Computed values

Crystal  Space group  Case  Functional  Average volume per atom [Å³ per atom]  measured
CH3N3O2S  P-1  +1% uniaxial strain along [001]  r²SCAN+D3(BJ)  11  unstrained CH3N3O2S (P-1): volume = 11.45 Å³/atom (120 K, diffraction)
As4BGa4P  Imm2  +2% biaxial strain in the (100) plane  LAK  22  -
Cu2Ga2GeSe8Si  C2  -  SevenNet-0+D3(BJ) (machine-learned potential)  23  -
Na5CuN2  I4/mmm  +0.5% uniaxial strain along [001]  LDA  22  -
AlAu10GaSr2  P-4m2  -  PBEsol  19  -
In4Sb3Se  Pmm2  -  mBEEF  27  -
rhombohedral BiFeO3  R3c  -  MACE-MPA-0+D3(BJ) (machine-learned potential)  13  volume = 12.46 Å³/atom (298 K, diffraction)
Mn2FeCo4Ni5  Pmm2  +3% biaxial strain in the (001) plane  MACE-MPA-0 (machine-learned potential)  12  -
Mg3Pb4S7  R-3m  -  PET-MAD-S 1.6 (machine-learned potential)  23  -
ZrSiGe2  Pmm2  -  PBEsol  25  -
trizinc divanadate  R-3m  -  PBEsol  11  -
C2N4O4Te3  C2/c  -  r²SCAN+D3(BJ)  18  -